{"formula": "V2CrCo3", "sg": "Cmmm, No. 65", "xc": "r²SCAN", "remark": "metallic, and in good metals electrons carry most of the heat", "K/μ": 2.18, "longitudinal speed of sound [km s⁻¹]": 6.46, "shear wave velocity [km s⁻¹]": 3.45, "vm [km s⁻¹]": 3.85, "Debye temperature θD [K]": 502, "glass limit of κ_lat [W/(m K)]": 1.4}
{"formula": "perovskite KZnF3", "xc": "r²SCAN", "K/μ": 2.12, "longitudinal speed of sound [km s⁻¹]": 5.84, "shear wave velocity [km s⁻¹]": 3.14, "vm [km s⁻¹]": 3.51, "Debye temperature θD [K]": 441, "glass limit of κ_lat [W/(m K)]": 1.2, "observed": "longitudinal speed of sound 5.733 km/s (cubic perovskite, 295 K, isotropic Hill average of measured single-crystal elastic constants, ultrasonic pulse), transverse speed of sound 3.121 km/s (cubic perovskite, 295 K, isotropic Hill average of measured single-crystal elastic constants, ultrasonic pulse), Debye temperature 437 K (from elastic constants, quoted as experimental)"}
{"formula": "HfZr2Ni4As4", "sg": "Pm, No. 6", "xc": "r²SCAN", "remark": "metallic, and in good metals electrons carry most of the heat", "K/μ": 2.14, "longitudinal speed of sound [km s⁻¹]": 5.30, "shear wave velocity [km s⁻¹]": 2.84, "vm [km s⁻¹]": 3.18, "Debye temperature θD [K]": 375, "glass limit of κ_lat [W/(m K)]": 0.96}
{"formula": "Ca2LaTaO6", "sg": "R-3", "xc": "r²SCAN", "K/μ": 2.10, "longitudinal speed of sound [km s⁻¹]": 6.21, "shear wave velocity [km s⁻¹]": 3.35, "vm [km s⁻¹]": 3.74, "Debye temperature θD [K]": 457, "glass limit of κ_lat [W/(m K)]": 1.2}
{"formula": "SrZn3Ga", "sg": "I4mm, No. 107", "xc": "r²SCAN", "remark": "metallic, and in good metals electrons carry most of the heat", "K/μ": 1.89, "longitudinal speed of sound [km s⁻¹]": 4.13, "shear wave velocity [km s⁻¹]": 2.30, "vm [km s⁻¹]": 2.56, "Debye temperature θD [K]": 281, "glass limit of κ_lat [W/(m K)]": 0.66}
{"formula": "PtInF6", "sg": "P-1, No. 2", "xc": "r²SCAN", "K/μ": 1.72, "longitudinal speed of sound [km s⁻¹]": 3.05, "shear wave velocity [km s⁻¹]": 1.74, "vm [km s⁻¹]": 1.94, "Debye temperature θD [K]": 240, "glass limit of κ_lat [W/(m K)]": 0.63}
{"formula": "Sr2RhPtZn", "sg": "Imm2, No. 44", "xc": "r²SCAN", "remark": "metallic, and in good metals electrons carry most of the heat", "K/μ": 2.28, "longitudinal speed of sound [km s⁻¹]": 3.77, "shear wave velocity [km s⁻¹]": 1.99, "vm [km s⁻¹]": 2.22, "Debye temperature θD [K]": 233, "glass limit of κ_lat [W/(m K)]": 0.53}
{"formula": "SrLaFeO4", "sg": "I4mm, No. 107", "xc": "r2SCAN+U", "K/μ": 1.96, "longitudinal speed of sound [km s⁻¹]": 6.48, "shear wave velocity [km s⁻¹]": 3.57, "vm [km s⁻¹]": 3.98, "Debye temperature θD [K]": 496, "glass limit of κ_lat [W/(m K)]": 1.3}